Calculated properties

* Sc2GeSb in R-3m, rhombohedral, constrained to the Sc2SnSb lattice: DFT-PBEsol (remark: without LO-TO splitting) ω_max(Γ) 223 cm^-1
* RbFeF6 in R-3m: DFT-HSE06 (remark: without LO-TO splitting) ω_max(Γ) 686 cm^-1
* HgPbF6 in R-3, rhombohedral, constrained to the HgSnF6 lattice: AM05 (remark: without LO-TO splitting) ω_max(Γ) 505 cm^-1
* Sr2LuAgF8 in I4/mmm, tetragonal: PET-MAD-S 1.6+D3(BJ) (machine-learned potential) (remark: without LO-TO splitting) ω_max(Γ) 425 cm^-1
* YFe2Ga2C in P4/mmm, tetragonal, biaxially strained by +3% in the (001) plane, cell otherwise fixed: DFT-PBEsol (remark: without LO-TO splitting) ω_max(Γ) 435 cm^-1
* CsCl-type PdLi in Pm-3m: DFT-HSE06 (remark: without LO-TO splitting) ω_max(Γ) 361 cm^-1
* CuGaS2 in R-3m, rhombohedral: MACE-MPA-0 (machine-learned potential) (remark: without LO-TO splitting) ω_max(Γ) 432 cm^-1 [measured: CuGaS2 (chalcopyrite, I-42d): highest zone-centre phonon = 372 cm⁻¹ (Raman spectroscopy)]
* double perovskite MgLa2GeO6: LDA+U (remark: without LO-TO splitting) ω_max(Γ) 732 cm^-1
* Sn4STe3 in R-3m, rhombohedral: DFT (LDA) (remark: without LO-TO splitting) ω_max(Γ) 187 cm^-1
* NiSi2 in Fm-3m, cubic, (110) in-plane biaxial strain of +1.5%: DFT-HSE06 (remark: without LO-TO splitting) ω_max(Γ) 339 cm^-1
* Ga7NP6 in I-4m2, tetragonal: DFT-PBEsol (remark: without LO-TO splitting) ω_max(Γ) 453 cm^-1
* NbCo3Al2 in P4/mmm, tetragonal, P = 10 GPa: DFT-HSE06 (remark: without LO-TO splitting) ω_max(Γ) 425 cm^-1
* AgCuIn2S4 in I-42m: PET-OMat-S (machine-learned potential) (remark: without LO-TO splitting) ω_max(Γ) 305 cm^-1
* InAl2PAs2 in Immm, orthorhombic: DFT-PBEsol (remark: without LO-TO splitting) ω_max(Γ) 282 cm^-1
* NbAu in Cmme, orthorhombic: DFT-HSE06 (remark: without LO-TO splitting) ω_max(Γ) 243 cm^-1
* Ni4CdSb in C2/m: MACE-MPA-0 (machine-learned potential) (remark: without LO-TO splitting) ω_max(Γ) 193 cm^-1
* La3As2Bi in P-3m1: DFT-r2SCAN (remark: without LO-TO splitting) ω_max(Γ) 176 cm^-1
* Co2CuAl in Fm-3m, cubic, constrained to the Rh2CuAl lattice: HSEsol (remark: doubtful; without LO-TO splitting) ω_max(Γ) 297 cm^-1
* Ga2AlNSb2 in I-4m2, tetragonal: DFT-HSE06 (remark: without LO-TO splitting) ω_max(Γ) 687 cm^-1
* spinel Mg2GeO4, uniaxial ε_[001] = +3%, ε⊥ = 0: rigid-ion Morse (force field) (remark: without LO-TO splitting) ω_max(Γ) 849 cm^-1 [measured: unstrained Mg2GeO4 (Fd-3m): highest zone-centre phonon = 777 cm⁻¹ (powder, Raman)]
* Sc2AlN3 in P2/m, monoclinic: PET-OMAD-S (machine-learned potential) (remark: without LO-TO splitting) ω_max(Γ) 735 cm^-1
* Ruddlesden-Popper Sr3Fe2O6, sheared by +3% between the [001] and [110] axes: rigid-ion Morse (force field) (remark: not the ground state; without LO-TO splitting) ω_max(Γ) 644 cm^-1
* Ag4Zn2Ga in Cmmm, orthorhombic: PET-OMat-S (machine-learned potential) (remark: without LO-TO splitting) ω_max(Γ) 188 cm^-1
* BaZrN2 in P4/nmm, tetragonal: DFT-HSE06 (remark: without LO-TO splitting) ω_max(Γ) 729 cm^-1
* NiCu2In4 in R-3m, rhombohedral, (0001) in-plane biaxial strain of +3%: DFT-PBEsol (remark: without LO-TO splitting) ω_max(Γ) 255 cm^-1
* Nb2MoRu in Fm-3m, cubic: DFT-HSE06 (remark: without LO-TO splitting) ω_max(Γ) 243 cm^-1
* ZrSn2S5Se in P3m1, trigonal, (0001) in-plane biaxial strain of -0.8%: rVV10 (remark: without LO-TO splitting) ω_max(Γ) 332 cm^-1
* wurtzite CdTe in P63mc, +3% shear strain between [11-20] and [1-100]: PET-OMat-S (machine-learned potential) (remark: without LO-TO splitting) ω_max(Γ) 135 cm^-1 [measured: unstrained CdTe (F-43m): highest zone-centre phonon = 141 cm⁻¹ (Raman scattering)]
* LaRhGe in P-6m2, hexagonal: PET-OMat-S (machine-learned potential) (remark: without LO-TO splitting) ω_max(Γ) 222 cm^-1
* BaLaCu2Ge2 in P-3m1, trigonal: PET-OMat-S (machine-learned potential) (remark: without LO-TO splitting) ω_max(Γ) 189 cm^-1
* LaYMo2N6 in Amm2, orthorhombic, (010) in-plane biaxial strain of -0.75%: DFT-PBEsol (remark: without LO-TO splitting) ω_max(Γ) 929 cm^-1
* chalcopyrite-type CuPN2: DFT-r2SCAN (remark: without LO-TO splitting) ω_max(Γ) 1016 cm^-1